Experimentally, SrCuN (Pnma) has a volume of 17.92 Å³/atom (diffraction).
Task: estimate the r2SCAN result for SrCuN in Pmmm.
Answer: volume 17.4 Å³ per atom

Task: estimate the r²SCAN+rVV10 result for Os<sub>3</sub>C<sub>5</sub>O<sub>5</sub>Br<sub>7</sub> in No. 1.
Answer: volume 22.3 Å³ per atom

As measured, NaC2N3 (P21/c) has a volume of 12.49 Å³/atom (295 K, diffraction).
Q: What does r2SCAN give for NaC2N3 in R32?
A: The volume is 12.6 Å³ per atom.

Q: What does r²SCAN+D4 give for Y<sub>2</sub>BiSe<sub>3</sub>I<sub>3</sub> in No. 59?
A: The volume is 36.4 Å³ per atom.

Q: What does r2SCAN give for Ce2MgNi2 in P4/mbm?
A: The volume is 20.4 Å³ per atom.

Q: What does r²SCAN+rVV10 give for NbSeBr in No. 44?
A: The volume is 23.7 Å³ per atom.

Q: What does r²SCAN+rVV10 give for AuMo<sub>2</sub>S<sub>4</sub>Br in No. 35?
A: The volume is 20.9 Å³ per atom.

Q: What does r2SCAN give for Fe<sub>3</sub>Rh in No. 123?
A: The volume is 12.6 Å³ per atom.

Q: What does r²SCAN+D4 give for LaBi<sub>3</sub>O<sub>4</sub>Te<sub>2</sub> in No. 2?
A: The volume is 20.6 Å³ per atom.

Task: estimate the r2SCAN result for Cs<sub>2</sub>TlSbF<sub>6</sub> in No. 225.
Answer: volume 22.7 Å³ per atom

Task: estimate the r²SCANh result for half-Heusler LiCaP.
Answer: volume 22.8 Å³ per atom

Task: estimate the r2SCAN result for Li<sub>3</sub>MgPd<sub>4</sub>Bi<sub>2</sub> in No. 160.
Answer: volume 17.2 Å³ per atom

Task: estimate the r²SCAN+rVV10 result for Pd5Cl14 in P-1.
Answer: volume 23.3 Å³ per atom

Task: estimate the r2SCAN result for Ta<sub>4</sub>W<sub>3</sub>BH in No. 38.
Answer: volume 14.5 Å³ per atom

Q: What does r2SCAN give for CaTa<sub>4</sub>C<sub>5</sub> in No. 166?
A: The volume is 11.9 Å³ per atom.

Experimentally, YbMn2Sb2 (P-3m1) has a volume of 26.35 Å³/atom (diffraction).
Q: What does r²SCAN+rVV10 give for YbMn2Sb2 in P-3m1?
A: The volume is 25.1 Å³ per atom.